Calculated properties

When orthorhombic Ge2PtSiSr (space group Fmm2) is calculated with HSEsol, the volume is 19.2 Å³ per atom. When cubic Cs2H6Pd (space group Fm-3m) (at 3 GPa) is calculated with r2SCAN+SOC, the volume is 17.3 Å³ per atom. When rhombohedral zirconium(IV) selenide (space group R-3m) (-1.5% biaxial strain in the (0001) plane) is calculated with r2SCAN+D3(BJ), the volume is 25.6 Å³ per atom. When cubic PtSiTi (space group F-43m) is calculated with LDA, the volume is 16.3 Å³ per atom. When monoclinic AlCuSSe (space group Cc) is calculated with r2SCAN, the volume is 19.9 Å³ per atom. We ran HSE06 on cubic AgCuSb (space group F-43m) and found that its volume is 19.7 Å³ per atom. When rhombohedral AuPt4 (space group R-3m) is calculated with r2SCAN+D3(BJ)-ATM, the volume is 15.6 Å³ per atom. When cubic AgAlHfPd (space group F-43m) (at 10 GPa) is calculated with HSE06, the volume is 16.0 Å³ per atom. We ran r2SCAN on Cd3AlB8 (space group P6/mmm) and found that its volume is 10.6 Å³ per atom. When orthorhombic Al2As3Ga (space group C222) is calculated with r2SCAN, the volume is 22.8 Å³ per atom. When orthorhombic Al5NbTi2 (space group Pmmm) is calculated with LDA, the volume is 15.4 Å³ per atom. When rhombohedral Cd2Ti3 (space group R-3m) is calculated with r2SCAN, the volume is 18.6 Å³ per atom. We ran optB88-vdW on monoclinic Ca2Cd3Se4Te (space group Cm) (+1.5% uniaxial strain along [100]) and found that its volume is 26.3 Å³ per atom. We ran r2SCAN on In3AlN3As (space group Pm) and found that its volume is 17.5 Å³ per atom. We ran PET-MAD-S 1.6 (machine-learned potential) on rhombohedral AlPSZn (space group R3m) and found that its volume is 20.0 Å³ per atom. When orthorhombic In5P3Sb2 (space group Imm2) is calculated with r2SCAN, the volume is 29.2 Å³ per atom. When monoclinic Ba9Se2Te (space group C2/m) is calculated with vdW-DF3-opt2, the volume is 52.1 Å³ per atom. We ran r2SCAN on tetragonal Ir2NiZr (space group P4/mmm) and found that its volume is 14.7 Å³ per atom. We ran MS-B86bl on tetragonal Br2PSbSr4 (space group I-4m2) and found that its volume is 36.0 Å³ per atom. We ran PET-OMAD-S (machine-learned potential) on wurtzite mercuric telluride and found that its volume is 34.6 Å³ per atom. When HgTe (F-43m) is measured, the volume is 34.01 Å³/atom (diffraction). When monoclinic In2Na2S3Se (space group C2) is calculated with PET-MAD-S 1.6 (machine-learned potential), the volume is 27.3 Å³ per atom. We ran PBEsol on Ni3Ge (space group I4/mmm) and found that its volume is 11.0 Å³ per atom. We ran LDA on monoclinic Ga2GeNi2 (space group C2/m) and found that its volume is 13.2 Å³ per atom. When tetragonal HfNTa2 (space group P4/nmm) is calculated with HSE06, the volume is 15.1 Å³ per atom. We ran optB88-vdW on 3R-niobium(IV) selenide and found that its volume is 23.0 Å³ per atom. In experiments on NbSe2 (R3m), the volume is 21.62 Å³/atom (diffraction). When orthorhombic O4Sn3Zn (space group Pmm2) is calculated with LDA, the volume is 16.6 Å³ per atom. When rhombohedral AlGaO3 (space group R3c) is calculated with PET-OMat-S (machine-learned potential), the volume is 9.4 Å³ per atom. When orthorhombic CdIn6W3Zn2 (space group Fmmm) is calculated with PET-OMAD-S (machine-learned potential), the volume is 18.0 Å³ per atom. When AgAuGe2Se2S4 (space group Cm) is calculated with r2SCAN+D3(BJ), the volume is 23.5 Å³ per atom. When Ba3InO (space group Pm-3m) is calculated with r2SCAN, the volume is 33.3 Å³ per atom. When tetragonal Ba3S6Ti2 (space group I4/mmm) is calculated with PBEsol, the volume is 24.6 Å³ per atom. We ran r2SCAN on Cr3Si-type Nb3Sb (+1.2% biaxial strain in the (110) plane) and found that its volume is 18.7 Å³ per atom. In experiments on unstrained Nb3Sb (Pm-3n), the volume is 18.24 Å³/atom (diffraction).